InPb2Bi (P4/mmm) by r²SCAN → D_calc 10.03 g/cc, decomposition energy ΔEd (compound minus competing phases) 78 meV atom⁻¹, cohesion energy 2.54 eV atom⁻¹, N(EF) 0.40 per eV per atom
tin selenide (SnSe) (Pmn2₁, orthorhombic) by r²SCAN → hole effective mass in the heaviest direction 0.79 m_e, splitting between the top two valence bands at the VBM 0.47 eV, minimum interband spacing to the next-higher band over near-edge electron states 0.40 eV, closest approach in energy of the top valence band to the next lower band around the VBM 0.22 eV, average effective mass of the heavier carrier 0.31 m_e; vs experimental value: SnSe (orthorhombic Pnma (layered, black-phosphorus-like)): hole mass 0.2 m_e (Shubnikov-de Haas oscillations)